Calculated properties

FeNi$_2$Pt in Pmm2; GGA-PBEsol; calculated band gap 0.00 eV
HfSSe$_2$TeTi in P3m1, superlattice period 2 + 2; r2SCAN+D3(BJ); calculated band gap 0.00 eV
zinc blende GeSi, superlattice period 1 + 1; HSE06; calculated band gap 1.19 eV [expt.: Si0.5Ge0.5 (alloy, amorphous): optical gap 1.45 eV (film, hydrogenated a-Si,Ge:H, about 50 at.% Ge, glow discharge, Tauc plot)]
Fe4PdPtNi2 in P4/mmm, 2 + 2 superlattice; WC; calculated band gap 0.00 eV
sodium niobium oxide (NaNbO$_3$) in R3c; vdW-DF-C09; calculated band gap 2.53 eV [expt.: NaNbO3 (Pbcm): band gap 3.48 eV]
AsMgPV in P$\bar{6}$m2, superlattice period 2 + 2; GGA-PBEsol; calculated band gap 0.00 eV
TiMo2RuCN in Imm2, 1/1 SL; revPBE; calculated band gap 0.00 eV
Ga$_2$SeTe, sheet, bilayer, 180° twist, Te above a hollow site; rev-vdW-DF2; calculated band gap 0.81 eV
Al2AsP in P3m1, 1 + 1 superlattice; GW (G₀W₀@PBE); calculated band gap 2.42 eV
HfS$_2$Se$_2$Ti in P3m1; LDA; calculated band gap 0.00 eV
Cu$_4$Mg$_2$SiSn in P$\bar{3}$m1, superlattice period 2 + 2; GGA-PBE; calculated band gap 0.00 eV
InGaSeTe, sheet, two layers, parallel, Se over Ga; HSE06@PBE; calculated band gap 1.65 eV
vanadium disulfide (VS$_2$), sheet, parallel-stacked bilayer, S on top of V; GGA-PBEsol; calculated band gap 0.00 eV
cubic perovskite caesium cadmium bromide; HSE06@PBE; calculated band gap 1.75 eV [expt.: CsCdBr3 (P63/mmc): optical gap 4.1 eV (experimental value quoted from earlier work)]
Br$_3$Cl$_3$K$_2$Se in R$\bar{3}$m, superlattice period 2 + 2; r²SCAN; calculated band gap 2.26 eV
CsHfLaO$_6$Zr in Amm2, superlattice period 2 + 2; HSE06@PBE; calculated band gap 5.13 eV
FePRuSi in Pm, superlattice period 1 + 1; r²SCAN; calculated band gap 0.00 eV
boron phosphide (BP), sheet, 2L, parallel orientation, B eclipsing B; HSE06; calculated band gap 0.77 eV
GaInS$_2$, sheet, parallel-stacked bilayer with S in the hollow position; PBE+D3(BJ); calculated band gap 1.46 eV
GaS, sheet; HSEsol; calculated band gap 3.29 eV
CaCdCl$_2$H$_2$O$_2$ in P3m1, superlattice period 2 + 2; GGA-PBEsol; calculated band gap 2.79 eV
AlAs$_2$GaIn$_2$P$_2$ in Pmm2, superlattice period 2 + 2; HSE06@PBE; calculated band gap 1.22 eV
MoRu2Co in P-6m2; r²SCAN; calculated band gap 0.00 eV
ZrSnS3Te in P1, 3 + 3 superlattice; GGA-PBEsol; calculated band gap 1.16 eV